Calculated properties

monoclinic Ba₂O₅I (#5) | r2SCAN meta-GGA (remark: doubtful: two programs disagree under PBEsol) | mean distance to the closest neighbouring atom 2.085 Å | cell length a 11.16 Å | cell length c 6.996 Å
BiSbOS2 (P4/nmm) | r²SCANh | calculated E_g 0.7 eV
tetragonal NaBaSF (#129) | DFT-LDA | average volume per atom 21 Å³ per atom
Ba2ZnH6 (P-3m1) | PBEsol+D3(BJ) (remark: without LO-TO splitting) | highest phonon wavenumber at q = 0 (without LO–TO splitting) 1250 cm^-1
trigonal TiPt₂S₂Se₄ (#156), (0001) plane strained biaxially by -1% | r²SCAN+D3(BJ)-ATM | energy difference ΔE with respect to the unstrained lattice 2.075 meV atom⁻¹ | half-trace of the in-plane stress tensor (compression negative) -1.646 GPa
monoclinic Pd₅PtAg₂ (#10) | DFT-LDA (remark: doubtful: it includes the strain energy of another functional's geometry) | alloy formation enthalpy from the R-3m parent compounds Pt₃Ag and Pd₃Ag -13.62 meV atom⁻¹
AlB2-type CrB₂, (11-20) plane strained biaxially by +1.5% | HSE06 hybrid DFT | average volume per atom 8 Å³ per atom; vs experimental value: unstrained CrB2 (P6/mmm): volume = 7.82 Å³/atom (diffraction)
monoclinic CoGeSTe (#8) | PBEsol+DMFT | maximum dynamically screened moment of a d shell in the paramagnetic state 0.423 μB | largest instantaneous d-shell moment m_inst 1.459 μB | quasiparticle mass enhancement 1/Z 1.417
orthorhombic Al₃P₂As (#44) | DFT (PBEsol) | minimum optical phonon frequency ω_min at the Γ point (imaginary modes negative) 105.6 cm^-1 | κ_l,avg (300 K) 40.62 W/m·K | average lattice thermal conductivity of the isotopically pure crystal at 300 K 40.62 W/m·K | average high-frequency dielectric constant 8.732 | directionally averaged long-wavelength refractive index 2.955
tetragonal Li₄PoTe (#123) | RPA@r²SCAN | alloy formation enthalpy from the Fm-3m parent compounds Li₂Po and Li₂Te 3.123 meV atom⁻¹
cubic SrCaAuSb (#216) | PBEsol on HSE06 bands + SOC | isotropically averaged electron mobility μ_e at 300 K 616.8 cm²/(V s) | p-type carrier mobility at 300 K (orientational average) 614.4 cm²/(V s)
cubic Rb₂NaZnF₆ (#225) | HSE06 hybrid DFT | calculated E_g 0.0 eV